Relaxed structures from a DFT study of InGaZnO4 (R3m) with S on 1.56% of the O sites (7.7×10²⁰ cm⁻³); crystal with Ga and Zn in separate layers, periodic array of neutral dopants, site beside 1 Ga and 3 Zn, at the undoped r2SCAN lattice

They can include metastable forms, forms that only their symmetry keeps from distorting, and reference structures, such as a clean host or a free molecule. Many lattices were held, and may come from another functional.

A doped cell (16 Ga, 16 In, 63 O, 1 S and 16 Zn atoms), relaxed in r2SCAN on the undoped crystal's lattice:
112
Lattice="-6.6213 3.8228 8.5883 6.6213 3.8228 8.5883 0 7.6456 -8.5883" pbc="T T T"
O 0.024 7.659 -5.995
O 0.013 3.834 -4.097
O 1.652 6.673 -4.097
O -3.294 9.563 -4.097
O -0.016 9.563 -4.097
O 3.323 9.564 -4.112
O -1.655 6.69 -4.043
In 0.01 7.651 -3.007
O 0.006 5.731 -1.963
O -1.655 8.608 -1.963
O 1.673 8.611 -1.986
Zn -3.304 5.738 0.003
Zn -0.006 5.738 0.003
Zn -1.655 8.594 0.003
Zn 1.672 8.611 -0.015
S 4.966 10.513 0.355
O -1.655 4.764 0.544
O -3.324 7.653 0.544
O 0.013 7.653 0.544
O 0.04 1.959 0.56
O 1.655 4.778 0.56
O 3.289 7.587 0.56
O -4.904 10.524 0.56
O -1.655 10.513 0.56
O 1.594 10.524 0.56
Ga 0.006 1.911 2.532
O -1.655 2.856 2.492
O 1.661 2.869 2.536
Ga -1.655 4.772 2.516
Ga 1.65 4.782 2.522
O -3.303 5.738 2.481
O -0.007 5.738 2.481
O 3.312 5.728 2.536
Ga -3.316 7.649 2.516
Ga 0.005 7.649 2.516
Ga 3.314 7.641 2.532
O -4.976 8.607 2.492
O -1.655 8.593 2.481
O 1.665 8.607 2.492
Ga -4.963 10.518 2.532
Ga -1.655 10.506 2.522
Ga 1.653 10.518 2.532
O -3.306 11.473 2.536
O -0.004 11.473 2.536
O 4.966 8.574 2.593
Ga 4.966 10.513 2.648
O 3.287 11.482 2.593
O -4.934 4.797 4.458
O -1.655 4.778 4.467
O 1.623 4.797 4.458
O 4.966 4.765 4.476
O -3.311 7.646 4.467
O 0.001 7.646 4.467
O 3.298 7.657 4.492
O -1.655 10.476 4.458
O 1.659 10.496 4.492
O -0.012 13.387 4.476
In 1.641 2.868 5.5
In -3.304 5.738 5.541
In -0.007 5.738 5.541
In 3.302 5.746 5.5
In -1.655 8.594 5.541
In -3.317 11.455 5.5
In 0.006 11.455 5.5
In -1.655 2.873 5.562
In -4.961 8.598 5.562
In 1.65 8.598 5.562
In 4.966 8.59 5.581
In 3.301 11.474 5.581
O 3.251 3.857 6.529
O -1.655 12.355 6.529
O -3.309 3.832 6.604
O -0.001 3.832 6.604
O -4.957 6.686 6.604
O -1.655 6.69 6.61
O 1.647 6.686 6.604
O 4.966 6.67 6.602
O -3.303 9.551 6.604
O -0.008 9.551 6.604
O 3.305 9.554 6.625
O 1.638 12.434 6.602
Zn -6.383 3.961 8.467
Zn 3.072 3.961 8.467
Zn -1.655 12.148 8.467
Zn -3.272 3.835 8.564
Zn -0.039 3.835 8.564
Zn -4.936 6.718 8.564
Zn -1.655 6.69 8.58
Zn 1.626 6.718 8.564
Zn 4.966 6.67 8.573
Zn -3.32 9.518 8.564
Zn 0.009 9.518 8.564
Zn 1.638 12.434 8.573
O -3.309 5.735 9.144
O -0.002 5.735 9.144
O 3.27 5.782 9.148
O -1.655 8.599 9.144
O 1.655 8.601 9.148
O 0.021 11.41 9.148
Ga -3.307 5.737 11.117
Ga -0.004 5.737 11.117
Ga 3.305 5.734 11.121
O -1.655 6.69 11.08
O 1.649 6.692 11.124
Ga -1.655 8.597 11.117
Ga 1.661 8.604 11.111
O -0.002 9.551 11.124
Ga -0.004 11.463 11.121
In 1.67 6.691 14.088
In 0.008 9.569 14.088
In -1.655 6.69 14.169
O 0.06 7.68 15.117

A doped cell (16 Ga, 16 In, 63 O, 1 S and 16 Zn atoms), relaxed in r2SCAN on the undoped crystal's lattice:
112
Lattice="-6.6213 3.8228 8.5883 6.6213 3.8228 8.5883 0 7.6456 -8.5883" pbc="T T T"
O 0 7.66 -6.074
O 0 3.789 -4.161
O -1.685 6.707 -4.161
O 1.685 6.707 -4.161
O -3.324 9.558 -4.114
O 0 9.617 -4.127
O 3.324 9.558 -4.114
In 0 7.735 -3.176
O -1.665 8.628 -2.004
O 1.665 8.628 -2.004
S 0 5.734 -1.765
Zn -1.638 8.598 -0.04
Zn 1.638 8.598 -0.04
Zn 0 11.462 0
Zn 0 5.734 0.416
O 0 1.93 0.537
O -3.294 7.636 0.537
O 3.294 7.636 0.537
O -4.973 10.509 0.543
O -1.656 10.502 0.546
O 1.656 10.502 0.546
O 4.973 10.509 0.543
O -1.716 4.743 0.649
O 1.716 4.743 0.649
O 0 7.716 0.649
Ga 0 1.925 2.498
O -1.661 2.847 2.544
O 1.661 2.847 2.544
O -3.331 5.74 2.544
O 0 5.734 2.518
O 3.331 5.74 2.544
Ga -3.299 7.639 2.498
Ga 3.299 7.639 2.498
O -4.954 8.594 2.514
O -1.67 8.616 2.544
O 1.67 8.616 2.544
O 4.954 8.594 2.514
Ga -4.956 10.518 2.494
Ga -1.655 10.518 2.52
Ga 1.655 10.518 2.52
Ga 4.956 10.518 2.494
O -3.299 11.475 2.474
O 0 11.47 2.492
O 3.299 11.475 2.474
Ga -1.696 4.755 2.589
Ga 1.696 4.755 2.589
Ga 0 7.693 2.589
O -4.972 4.766 4.474
O -1.647 4.783 4.508
O 1.647 4.783 4.508
O 4.972 4.766 4.474
O -3.259 7.616 4.461
O 0 7.636 4.508
O 3.259 7.616 4.461
O -1.648 10.524 4.474
O 1.648 10.524 4.474
O 0 13.38 4.469
In -4.889 8.557 5.413
In 4.889 8.557 5.413
In -3.306 11.471 5.55
In 0 11.474 5.545
In 3.306 11.471 5.55
In -1.669 2.875 5.561
In 1.669 2.875 5.561
In -3.311 5.718 5.561
In 0 5.734 5.604
In 3.311 5.718 5.561
In -1.641 8.609 5.561
In 1.641 8.609 5.561
O -3.32 3.817 6.615
O 0 3.818 6.619
O 3.32 3.817 6.615
O -4.948 6.668 6.584
O -1.66 6.692 6.619
O 1.66 6.692 6.619
O 4.948 6.668 6.584
O -3.283 9.552 6.584
O 0 9.568 6.615
O 3.283 9.552 6.584
O -1.651 12.426 6.607
O 1.651 12.426 6.607
Zn -4.96 6.706 8.549
Zn 4.96 6.706 8.549
Zn -3.322 9.544 8.549
Zn 3.322 9.544 8.549
Zn -3.305 3.826 8.583
Zn 3.305 3.826 8.583
Zn -1.661 6.693 8.588
Zn 1.661 6.693 8.588
Zn 0 9.55 8.583
Zn -1.665 12.419 8.567
Zn 1.665 12.419 8.567
O -3.32 5.739 9.134
O 0 5.734 9.133
O 3.32 5.739 9.134
O -1.664 8.607 9.134
O 1.664 8.607 9.134
O 0 11.476 9.131
Ga -3.306 5.732 11.109
Ga 0 5.734 11.106
Ga 3.306 5.732 11.109
O -1.654 6.689 11.08
O 1.654 6.689 11.08
Ga -1.651 8.599 11.109
Ga 1.651 8.599 11.109
O 0 9.543 11.062
Ga 0 11.457 11.082
In -1.65 6.687 14.133
In 1.65 6.687 14.133
In 0 9.551 14.138
O 0 7.641 15.195
Zn 0 7.657 17.155
